Computed values

At the DFT (LDA) level, the (11-20) surface of rhombohedral Al4C3 in R-3m (6.6 Å film) shows an E_surf of 2.06 J/m². At the DFT (PBEsol) level, a neutral Si vacancy (site 1 of 10) in SnGeSi10 in Cm, #8 (36-atom supercell, referenced to the pure elements) shows a defect formation enthalpy ΔHf of 2.23 eV. According to DFT (PBEsol), the (110) surface plane of zinc-blende ZnSe in F-43m, #216 (11.9 Å thick film) has an E_surf of 0.41 J/m². As measured, it has a surface energy of 0.6 J/m² ((110) face, fracture energy, fracture experiments). According to DFT (LDA), a sheet of BAs in P-6m2 (3 layers) has a valence band maximum below the vacuum level of 5.02 eV. At the PBEsol+D3 level, the (001) surface plane of NaAsF6 in Fm-3m, #225 (4.0 Å thick film) shows an electron affinity of 4.43 eV. At the DFT (PBE) level, In6AlP2As5 in Cm, #8 (remark: doubtful: it includes the strain energy of another functional's geometry) shows an E_form of -0.27 eV per atom. According to MACE-MPA-0 (machine-learned potential), FeCoNi2B2 in Fmm2, #42 has a bulk modulus K of 243 GPa. At the DFT (PBE) level, a neutral Be vacancy in quartz-type BeF2 in P3121, #152 (27-atom cell, Be-rich growth conditions) shows a defect formation enthalpy ΔHf of 12.00 eV. At the DFT (LDA) level, an ultrathin sheet of VSe2 in P-3m1, #164 (5-layer-thick film) shows a work function of 5.34 eV. Measurements on VSe2 (P-3m1) find a work function of 5 eV (film, 1 layer, 300 K, synchrotron photoemission). According to DFT (PBEsol), the (010) surface of NbMo in Cmmm (13.6 Å film) has an electronic density of states near the Fermi level (within about 0.2 eV) of 0.800 states/eV per atom. At the DFT (PBEsol) level, ScGaAl2N4 in P-42m shows a lattice parameter a of 4.509 Å, a c-axis lattice parameter of 4.562 Å, a theoretical density of 4.023 g/cm3, an avg. NN distance rNN of 1.937 Å and an average distance from Ga to its 4 nearest neighbors of 1.974 Å. At the DFT (PBEsol) level, Se replacing As (8-fold site) in RbCd4As3 in R-3m, #166 (on 1 of 12 sublattice sites) shows a ΔE_sub of -0.34 eV. At the DFT (PBEsol) level, Sc3AlN4 in C2/m, #12 shows a computed smallest valence-to-conduction band gap at the same k-point of 1.277 eV. At the DFT (PBE) level, the (010) surface plane of SnSiO4 in Cmmm, #65 (9.8 Å thick film) shows an electron affinity of 5.73 eV. According to PBE+D3(BJ), an ultrathin sheet of WSSe in Imm2, #44 (number of layers: 1) has an avg. NN distance rNN of 2.451 Å, a geometric thickness (center to center of the outermost atoms) of 3.410 Å, a lattice parameter a of 3.223 Å and a lattice constant b of 5.573 Å. According to DFT (PBEsol), Li2TaNbO6 in R-3 (remark: doubtful: the cell's symmetry or starting geometry may have kept it from a lower structure) has a computed smallest valence-to-conduction band gap at the same k-point of 2.629 eV.